DFT results

With EAM (force field), we obtain for Co$_6$TaTi (P4/mmm) (+2% uniaxial strain along [100]) a volume of 12.5 Å³ per atom. With PBE+D3(BJ), we obtain for AsCdHgI (P3m1) a volume of 34.0 Å³ per atom. With DFT (PBEsol), we obtain for Cl$_3$CuNa$_2$ (P$\bar{3}$m1) (at 12 GPa) a change in volume of -17.80 %. Calculations on Mo$_2$Se$_8$TaW (Cm) (+0.75% uniaxial strain along [010]) with DFT-LDA yield an energy relative to the unstrained cell of 0.615 meV/atom and a uniaxial stress, positive in tension of 1.297 GPa. Calculations on NaGe3P3 (Pmc21) with DFT (PBE) yield a formation energy of -0.20 eV per atom. Calculations on Ge$_5$S$_4$Se$_6$ (P$\bar{3}$m1) with r2SCAN meta-GGA yield a density of states within about 0.4 eV of the Fermi level of 0.167 states/eV per atom. With DFT (PBEsol), we obtain for N$_4$Nb$_2$TaZr (Pmm2) (+2.4% biaxial strain in the (001) plane) a longest distance from Ta to its first shell of neighbours of 2.233 Å and a strain normal to the (001) plane of -1.507 %. With DFT (PBE), we obtain for X1-Lu$_2$O$_5$Si (-2.25% biaxial strain in the (001) plane) a calculated band gap of 4.64 eV. As measured, unstrained Lu2O5Si (C2/c) has an optical gap of 6.6 eV (8 K).